[DFT-PBEsol] O6 Sn1 Sr2 Ti1 (space group P4/mmm, #123): computed electronic band gap = 1.90 eV
[DFT-PBEsol] rhombohedral CdTiO₃: computed electronic band gap = 2.98 eV [measured: CdTiO3 (R-3): band gap = 4.0 eV (film, 151.04 nm, UV-Vis transmission)]
[DFT-PBE] cubic perovskite CaHfO3 (space group Pm-3m): computed electronic band gap = 3.65 eV
[hybrid DFT (HSE06)] rock-salt MgO: computed electronic band gap = 6.48 eV [measured: band gap = 7.8 eV (direct)]
[HSE06@PBE] Rb2Te (space group P63/mmc), on the lattice of K2Te: computed electronic band gap = 2.97 eV [measured: unstrained Rb2Te (phase not stated): band gap = 3.3 eV]
[HSE06@PBE] Rb3Cl2Br (space group P-6m2), +2.4% uniaxial strain along [0001]: computed electronic band gap = 5.24 eV
[HSE06@PBE] ordered Ga₀.₅Al₀.₅N (space group P2/m, #10): computed electronic band gap = 2.99 eV
[SCAN] CoBC (space group P-6m2), at 6 GPa: computed electronic band gap = 0.00 eV
[DFT-PBEsol] PdNi5Al6 (space group C2/m), +0.75% biaxial strain in the (010) plane: computed electronic band gap = 0.00 eV
[GW (G0W0 from PBE)] Cd1 S1 Se2 Zn2 (space group P3m1, #156), at 1.5 GPa: computed electronic band gap = 2.04 eV
[DFT (LDA)] N2 Sr1 Zn2 (space group P2/m, #10), +1.6% strain applied along the [100] axis: computed electronic band gap = 0.00 eV [measured: unstrained N2 Sr1 Zn2 (P-3m1): band gap = 1.6 eV (powder)]
[hybrid DFT (HSE06)] LiMnPO4 (space group R-3) (remark: not the ground state): computed electronic band gap = 5.07 eV
[hybrid DFT (HSE06)] Bi1 I3, nanosheet: computed electronic band gap = 3.30 eV
[GW (G0W0 from PBE)] HfTiS4 (space group P-3m1): computed electronic band gap = 1.25 eV
[DFT (r2SCAN)] Hf2Zr2TiO10 (space group R-3m): computed electronic band gap = 2.41 eV
[DFT (r2SCAN)] Cu2 Mn1 Zr1 (space group P4mm, #99): computed electronic band gap = 0.00 eV